Simulation summary

Task: estimate the r²SCAN result for ZnAl2Se4 (space group C2/m).
Answer: bulk modulus 45 GPa
Measurements on ZnAl2Se4 (defect chalcopyrite, I-4) find a bulk modulus of 43.7 GPa (second-order Birch-Murnaghan fit, high-pressure X-ray diffraction).

Q: What does r²SCAN give for TiCoH$_{3}$ (space group No. 63)?
A: The magnetic moment is 0.00 μB per atom.

Q: What does r²SCAN give for the (001) surface of CoSi (space group P21/c) (no spin)?
A: The work function is 4.60 eV.
Experiment gives CoSi (P213) a work function of 4.87 eV (polycrystal).

Task: estimate the r2SCAN+U result for Fe$_{2}$VO$_{5}$ (space group No. 2).
Answer: magnetic moment 0.00 μB per atom

Q: What does r²SCAN give for RhTi$_{4}$N$_{3}$ (space group No. 194)?
A: The bulk modulus is 253 GPa.

Q: What does r²SCAN give for YAl$_{3}$S$_{6}$ (space group No. 15)?
A: The volume is 20.4 Å³ per atom.

Q: What does r2SCAN+DMFT at 600 K with a fixed double counting, paramagnetic give for Fe$_{5}$SiB$_{2}$ (space group No. 140) (double counting: fixed, bands: r2scan, kelvin: 600)?
A: The paramagnet's gap by DMFT is 0.0 eV and the largest instantaneous local moment along one axis by DMFT is 1.86 μB.
In the lab, Fe5SiB2 (I4/mcm) shows a band gap of 0 eV (metallic, no gap).

Q: What does r²SCAN give for Y$_{2}$Zn$_{2}$TaN$_{5}$ (space group No. 36) (NM calculation)?
A: The volume is 13.5 Å³ per atom.

Task: estimate the r2SCAN+U result for MnFeRuO$_{6}$ (space group No. 31).
Answer: largest atomic moment 3.84 μB, magnetisation 0.00 T, size of the spin polarisation at Fermi level 0.00 % and lead of parallel spins over the best other order -7 meV per magnetic atom

Q: What does r²SCAN give for Sc$_{4}$ZrN$_{2}$ (space group No. 139)?
A: The density is 4.26 g/cm³, the energy above competing phases is 59 meV/atom, the cohesive energy is 5.69 eV/atom and the states at Fermi level is 0.39 per eV per atom.

Q: What does r²SCAN give for ScRu$_{2}$Si$_{2}$ (space group No. 139)?
A: The magnetic moment is 0.00 μB per atom.

Task: estimate the r²SCAN result for CoAlB$_{4}$ (space group No. 55).
Answer: volume 8.2 Å³ per atom

Task: estimate the r2SCAN+rVV10 result for MgBeSe2 (space group P2/m).
Answer: formation energy -1.05 eV per atom

Task: estimate the HSE06+D3 result for GeSb2Se5 (space group P-1).
Answer: formation energy -0.28 eV per atom

Q: What does r²SCAN give for Hf7Si (space group P21/m)?
A: The volume is 21.1 Å³ per atom.

Task: estimate the r2SCAN+U result for Li$_{2}$CoO$_{2}$ (space group No. 142).
Answer: density 3.57 g/cm³ and energy above competing phases 23 meV/atom